First-principles data

Task: estimate the DFT (PBEsol) result for a Co2CuNi(1 0 0) slab [I4/mmm] (6.9 Å thick layer).
Answer: work function 4.80 eV

Task: estimate the DFT (PBEsol) result for BiClSe [Pnma].
Answer: lattice constant a 12.76 Å, lattice constant b 4.072 Å, lattice constant c 7.241 Å, density 5.711 g/cm³, mean distance to the nearest neighbour 2.847 Å and shortest distance between two atoms 2.817 Å

Q: What does DFT (PBEsol) give for the (11-20) surface of Mg5S4Se [R3m] (8.1 Å film)?
A: The electron affinity is 3.28 eV.

Q: What does mBJ give for Mg-site Ga in CdMgTe2 [R3m] (in-plane biaxial strain of +0.75%, (0001) orientation (pseudocubic {111}), 1-in-7 substitution)?
A: The net spin moment of the cell is 0.937 μB and the largest spin moment on one atom is 0.252 μB.

Task: estimate the PBE+D3(BJ) result for Cl8HfZr [P2] (remark: doubtful).
Answer: volume 27.4 Å³/atom

As measured, bulk AlAs (zincblende, F-43m) has a band gap of 2.15 eV (298 K).
Task: estimate the HSE06 hybrid DFT result for a WZ AlAs(10-10) slab (10.4 Å thick layer).
Answer: calculated band gap 2.26 eV

Task: estimate the HSE06+D3(BJ) result for the (110) surface of chalcopyrite BeSnAs2 [I-42d] (15.8 Å film).
Answer: calculated smallest direct gap 1.344 eV

Task: estimate the BLYP result for AlIn2N5Sc2 [R3m].
Answer: energy of formation -0.97 eV/atom

Q: What does TPSS give for HfZrTi2O8 [P2] (remark: doubtful: it includes the strain energy of another functional's geometry)?
A: The energy of formation is -3.28 eV/atom.

Q: What does r2SCAN meta-GGA give for a neutral Mg monovacancy in ilmenite-type MgMnO3 (40-atom simulation cell)?
A: The net spin moment of the cell is 2.001 μB and the largest spin moment on one atom is 2.802 μB.

Task: estimate the r2SCAN+D3(BJ)-ATM+SOC result for a sheet of Pd2Pt2Br7Cl (remark: doubtful: it includes the strain energy of another functional's geometry).
Answer: energy of mixing from PdPtCl4 and PdPtBr4 as such sheets 2.039 meV/atom

Task: estimate the r2SCAN meta-GGA result for the (010) surface of ZrVSe4 [Pc] (12.6 Å film) (remark: doubtful: it includes the strain energy of another functional's geometry).
Answer: surface energy 0.85 J/m2

Q: What does DFT-LDA give for Rh2CoNiTi2Al2 [Cmmm] (remark: doubtful: it includes the strain energy of another functional's geometry)?
A: The energy of mixing from Rh2CoNiAl4 and Rh2CoNiTi4 in the P4/mmm structure is -33.26 meV/atom.

In the lab, RuTe2 (Pa-3) shows a volume of 21.75 Å³/atom (diffraction).
Task: estimate the DFT (PBEsol) result for RuTe2 [Pa-3].
Answer: volume 21.6 Å³/atom

Q: What does HSE06@PBE give for a ferroelectric LiNbO3(11-20) slab [R3c] (7.8 Å thick layer)?
A: The ionization energy is 8.36 eV.

Task: estimate the MACE-MPA-0 (machine-learned potential) result for CoAg [P4/mmm].
Answer: volume 14.6 Å³/atom